Computed values

[r²SCAN] BaW6O12 (space group #148): volumetric mass density = 9.92 g cm⁻³, energy relative to the most stable decomposition products = 0 meV/atom, atomization energy per atom = 6.64 eV/atom
[GGA-PBEsol] Ge2Nb9S6 (space group #189), (22-41) face: surface energy per unit area = 1.27 J/m2
[r²SCAN] Al2Si34C35O (space group #6): energy relative to the most stable decomposition products = 28 meV/atom
[r²SCAN] TaAu2 (space group #139): modulus of rigidity = 51 GPa, tensile modulus = 139 GPa
[r2SCAN+rVV10] K8PdI6 (space group Fm-3m): bulk modulus B0 = 11 GPa
[r²SCAN] BiNb2O6 (space group #62) (remark: the magnetic order is undecided): net spin moment = 0.11 μB/atom
[r²SCAN] Zr2TaSi (space group #86), (210) face: E_vac − EF = 3.51 eV
[r²SCAN] MgHfGe3O9 (space group #148): volumetric mass density = 6.62 g cm⁻³, energy relative to the most stable decomposition products = 26 meV/atom, atomization energy per atom = 5.65 eV/atom
[GGA-PBEsol] Y11Ga20TiO48 (space group #22): E_f = -2.59 eV/atom
[GGA-PBEsol] YScSi (space group I4/mmm): mean atomic volume = 22.1 Å³ per atom
[HSE06] K3TaNb2O9 (space group #156): E_f = -2.64 eV/atom
[r2SCAN+rVV10] nitratine (NaNO3) (space group R-3c), (10-14) surface: surface energy per unit area = 0.29 J/m2
[HSE06] Mg3B2N4 (space group C222): theoretical smallest direct gap = 4.23 eV, volumetric mass density = 1.90 g cm⁻³, energy relative to the most stable decomposition products = 102 meV/atom
[PET-MAD corrected by r2SCAN] ordered ZrGe0.5Si0.5Se (space group #115), temperature: 1200: thermal expansion anisotropy (α_max − α_min along the cell axes) from 300 K to 1200 K in MD with a DFT-corrected potential = 3.9 ppm/°C
[r²SCAN] K3LaIr6O19 (space group #146), neutral vacancy on the O sublattice, in the oxygen-rich limit: formation energy E_f = -0.04 eV
[RPBE] RhPdAuIn2 (space group #10), (001) face: Ead of H using RPBE = 0.16 eV
[r²SCAN] LuCuZnSe3 (space group #160), (11-20) face: surface energy per unit area = 0.58 J/m2
[r²SCAN] Tm3YS6 (space group #146): volumetric mass density = 5.35 g cm⁻³, energy relative to the most stable decomposition products = 15 meV/atom
[r2SCAN+rVV10] AgCdSb2Se3S2 (space group #160), (0001) face: surface energy per unit area = 0.22 J/m2
[r2SCAN+rVV10] BN (boron nitride) (space group #186): volumetric mass density = 3.51 g cm⁻³, energy relative to the most stable decomposition products = 30 meV/atom, atomization energy per atom = 6.93 eV/atom [expt.: BN (phase not stated): density 2.25 g/cm³ (300 K), cohesive energy 6.68 eV per atom (tetrahedrally bonded form)]
[r²SCAN] Th3Au3Pb4 (space group #220): bulk modulus B0 = 92 GPa
[r²SCAN] W8O25 (space group P-4): mean atomic volume = 16.4 Å³ per atom
[r²SCAN] Lu3Y4Pd4 (space group P4/mbm): E_f = -0.64 eV/atom
[r²SCAN] Ru2Ta3O10 (space group P21/c) (remark: the magnetic order is undecided): net spin moment = 0.07 μB/atom
[r2SCAN+rVV10] Ga3BSe6 (space group P31m): E_f = -0.48 eV/atom
[r²SCAN] Ti3C2Sb (space group P63/mmc), interstitial He: interstitial helium binding energy = -3.78 eV, volume occupied by a single inserted He atom = 9.9 Å³, difference in total cell magnetic moment (with minus without one interstitial He atom) = 0.00 Bohr magnetons
[r2SCAN+rVV10] BaLa3SbTe3 (space group #123): volumetric mass density = 6.11 g cm⁻³, energy relative to the most stable decomposition products = 45 meV/atom, atomization energy per atom = 4.96 eV/atom, total DOS at the Fermi energy = 0.40 per eV per atom
[r²SCAN] Gd2CrSiO8 (space group #82): E_f = -2.98 eV/atom
[r2SCAN+rVV10] CsHfReN4 (space group P63): volumetric mass density = 6.21 g cm⁻³, atomization energy per atom = 5.76 eV/atom
[r²SCAN] Hf2Pb2N (space group #164): volumetric mass density = 12.05 g cm⁻³, atomization energy per atom = 5.40 eV/atom, total DOS at the Fermi energy = 0.269 per eV per atom
[r²SCAN] Cs3W2Si2N8 (space group #122), (110) face: surface energy per unit area = 0.96 J/m2
[r2SCAN+rVV10] Bi4O7 (space group #2): bulk modulus B0 = 91 GPa [expt.: bulk modulus 101 GPa (synchrotron powder XRD in a diamond anvil cell)]